- (100)-oriented TaAu$_{5}$ surface in C2/m, #12, d$_{slab}$ = 6.0 Å: DFT (LDA) (remark: doubtful: it includes the strain energy of another functional's geometry) E$_{surf}$ 1.52 J/m2
- MgOsO4, (010) film, about 13 Å thick ({110} on the underlying tetragonal axes), with S for the outermost O: hybrid DFT (HSE06) density of electronic states g(E) within roughly 0.2 eV on either side of the Fermi level 0.052 states/eV per atom, degree of spin polarisation around E$_{F}$ 29.41 %
- (110)-oriented Ag$_{3}$Cu surface in P4/mmm, #123, d$_{slab}$ = 6.0 Å: HSE03 electron work function 4.15 eV
- AuCoS2 in R-3m, (10-10) surface, 5.7 Å film: PET-OMat-S (machine-learned potential) E$_{surf}$ 0.84 J/m2
- Y$_{4}$Sb$_{3}$Bi in Pm$\bar{3}$m, #221, selenium incorporated on the bismuth sublattice (Se$_{Bi}$), 1-in-4 replacement: MACE-MPA-0 (machine-learned potential) energy of substitution -2.01 eV
- RbC in Pnma, #62, neutral hydrogen interstitial (H$_{i}$), Rb-rich case, periodic cell with 32 atoms: DFT (r2SCAN) defect formation enthalpy ΔH$_{f}$ 1.11 eV
- Cs$_{4}$Au$_{2}$HCl in P2/m, #10: DFT (r2SCAN) length of lattice vector a 8.558 angstrom, cell parameter along the b axis 4.937 angstrom, c 8.691 angstrom
- (010)-oriented ordered Ge$_{0.5}$Si$_{0.5}$O$_{2}$ surface in Cmmm, #65, d$_{slab}$ = 12.3 Å: DFT (LDA) ionization potential (IP) 8.06 eV
- wurtzite-stannite Cu2ZnGeS4 in Pmn21, Te substituting for S (site 2 of 3), 1 in 16: DD-RSH-CAM calculated widest gap in the density of states around E$_{F}$ 1.965 eV, calculated E$_{LUMO}$ − E$_{HOMO}$ 1.965 eV; vs experiment: undoped Cu2ZnGeS4 (Pmn21): band gap = 2.07 eV (10 K, polarized absorption)
- GaAl3PAs3 in P3m1, neutral As vacancy (next to 3 Al and 1 Ga), 32-atom cell: hybrid DFT (HSE06) calculated E$_{LUMO}$ − E$_{HOMO}$ 0.000 eV
- Fr4ZnP2 in R-3m, neutral Fr vacancy (6-fold site), 28-atom cell, from the pure elements: DFT (PBEsol) defect formation enthalpy ΔH$_{f}$ 1.38 eV
- Cs$_{2}$SnHgBr$_{6}$ in Fm$\bar{3}$m, #225, neutral vacant cesium site (Va$_{Cs}$), 40-site supercell, all Δμ = 0 relative to the elemental phases: PET-OMat-S+D3(BJ) (machine-learned potential) defect formation enthalpy ΔH$_{f}$ 3.89 eV
- Sc3Zr in P4/mmm: hybrid DFT (HSE06) calculated energy band gap 0.00 eV
- InGeTe3 in P21/m: MACE-MPA-0 (machine-learned potential) (remark: doubtful: it relaxed to a cell whose proportions differ from the given one's by over 8%) Voigt–Reuss–Hill shear modulus 6.58 GPa, Young's modulus (Voigt–Reuss–Hill average) 17.72 GPa, polycrystalline Poisson's ratio ν (Hill average) 0.346, longitudinal acoustic velocity (polycrystalline average) 2.221 km s⁻¹, polycrystalline transverse sound velocity 1.078 km s⁻¹, Debye temperature derived from elastic moduli 112.0 K; vs experiment: InGeTe3 (R-3): longitudinal speed of sound = 2.842 km/s (polycrystal), transverse speed of sound = 1.709 km/s (polycrystal)
- ordered CdSe$_{0.5}$Te$_{0.5}$ in P4/nmm, #129: DFT (LDA) (remark: doubtful: it includes the strain energy of another functional's geometry) heat of formation -0.30 eV per atom
- SrTe3 in P-421m: mTASK strong-absorption onset (α = 10 μm⁻¹) 2.073 eV, reflectivity at 589 nm 37.89 %, optical constant n at 589 nm 4.124, extinction coefficient at 589 nm 0.551, optical constant n at 193 nm 1.793, extinction coefficient at 193 nm 1.630